First-principles data

## AlKSe2 (I4/mcm), -2.4% biaxial strain in the (001) plane
HLE17 results
median photon energy hν for optical transitions: 6.970 eV

## NbS (niobium monosulfide) (P-6m2), +0.75% uniaxial strain along [1-100]
HSE06 hybrid DFT results
average volume per atom: 15 A^3/atom
experiment: unstrained NbS (P-6m2): volume = 15.55 Å³/atom (diffraction)

## SrAu3Ga (I4mm)
PBEsol+D3(BJ) results
electronic DOS in a window of about ±0.2 eV centered on the Fermi energy: 0.422 states/eV per atom

## InAlO2 (Cm)
TM results
remark: doubtful: it includes the strain energy of another functional's geometry
ΔE_f: -2.0 eV atom⁻¹

## HfSc2Ba3O9 (P-3m1)
DFT (PBEsol) results
electronic DOS in a window of about ±0.4 eV centered on the Fermi energy: 0.797 states/eV per atom

## NiCo2 (Pnma)
r2SCAN meta-GGA results
computed band-gap energy: 0.0 eV

## Al2Pt2Lu (P4/nmm), +1% uniaxial strain along [110]
r2SCAN meta-GGA results
electronic DOS in a window of about ±0.2 eV centered on the Fermi energy: 0.445 states/eV per atom
energy relative to the unstrained structure: 0.743 meV per atom
uniaxial stress (+ tensile, − compressive): 1.428 GPa

## CaSi2 (calcium disilicide) (P4_332)
PET-OMAD-S (machine-learned potential) results
remark: without LO-TO splitting
highest optical phonon frequency at Γ: 471 cm⁻¹
experiment: CaSi2 (layered Zintl phase, R-3m): highest zone-centre phonon = 415 cm⁻¹ (powder, Raman spectroscopy)

## TiPd3Au2 (Cmmm)
DFT (PBEsol) results
ΔE_f: -0.5 eV atom⁻¹

## Cu2MgF12 (P-4m2), at 0.5 GPa
r²SCAN+rVV10 results
remark: doubtful
electron effective mass: 0.82 m₀

## In2Au3Pd2Ni2 (P-1), P-1 order with 57% unlike pairs
vdW-DF results
remark: doubtful: it includes the strain energy of another functional's geometry
ΔE_f: -0.1 eV atom⁻¹

## Ag2BiSbSe4 (Cmme)
OFR2 results
electronic DOS in a window of about ±0.4 eV centered on the Fermi energy: 0.196 states/eV per atom

## Al3CuAs2S2 (P-4m2)
PET-OMat-S (machine-learned potential) results
minimum optical phonon frequency ω_min at the Γ point (imaginary modes negative): 72.83 cm⁻¹

## AuCuBi2O2S2 (P-4m2), on the lattice of AgCuBi2O2S2
rev-vdW-DF2 results
remark: doubtful: the gap is so narrow that the bands may be inverted
electron effective mass: 0.24 m₀

## Al5InAsSb5 (P3m1)
MACE-MPA-0 (machine-learned potential) results
average volume per atom: 30 A^3/atom

## GeCl2F3I (Cmce), at 0.5 GPa
vdW-DF2 results
electron effective mass: 0.79 m₀

## AlHf2O (P6_3/mmc)
DFT (PBEsol) results
remark: without LO-TO splitting
highest optical phonon frequency at Γ: 473 cm⁻¹

## TeAsI (C2)
LAK results
electron effective mass: 0.46 m₀

## Fe3Co6Ni2Pd4 (Cm), Cm order with 33% unlike pairs
HSEsol results
maximum local spin moment: 3.288 Bohr magnetons

## B3AlN3Sb (Pm)
PET-MAD-S 1.6 (machine-learned potential) results
remark: without LO-TO splitting
highest optical phonon frequency at Γ: 1316 cm⁻¹

## Sr2SnGeO6 (C2/m)
DFT (PBEsol) results
electron effective mass: 0.35 m₀

## CuMnZr2 (Immm), -3% biaxial strain in the (001) plane
optB88-vdW results
electronic DOS in a window of about ±0.4 eV centered on the Fermi energy: 0.862 states/eV per atom

## FeLuSr2O6 (Fm-3m), +1% biaxial strain in the (001) plane
HSE06 hybrid DFT results
remark: not the ground state
computed band-gap energy: 1.6 eV

## Cs2InBiI6 (Fm-3m), -1.5% biaxial strain in the (111) plane
TPSSh results
computed lowest direct bandgap: 0.905 eV

## Bi4S3 (R-3m)
HSE06+D3(BJ) results
computed band-gap energy: 0.0 eV

## BaNbS3 (Pm-3m), +1% biaxial strain in the (001) plane
r2SCAN meta-GGA results
D_calc: 4.613 g/cm³
average nearest-neighbor distance ⟨d_NN⟩: 2.644 Å
shortest bond length from S to its first coordination sphere: 2.421 Å
largest S–ligand distance in the first coordination shell: 2.463 Å
out-of-plane strain normal to (001): -0.721 %

## ordered Hf0.25Zr0.25Ti0.5O2 (Cm), -0.8% biaxial strain in the (001) plane
GLLB-SC results
remark: doubtful
m_h* (harmonic average over directions): 1.144 m₀

## AlPGeS (P3m1), on the lattice of AlPSiS
r²SCAN+D3(BJ) results
electron effective mass: 0.47 m₀

## PdS (palladium sulfide) (P6_3/mmc)
DFT (PBEsol) results
average volume per atom: 16 A^3/atom
experiment: PdS (P42/m): volume = 17.08 Å³/atom (diffraction)

## Li2SiSO6 (R3)
PET-OMat-S (machine-learned potential) results
average volume per atom: 9 A^3/atom

## CdAu2GeS4 (Pmn2_1)
HSEsol results
computed lowest direct bandgap: 2.212 eV

## In2Ag2Au7 (C2/m)
DFT (PBEsol) results
ΔE_f: -0.1 eV atom⁻¹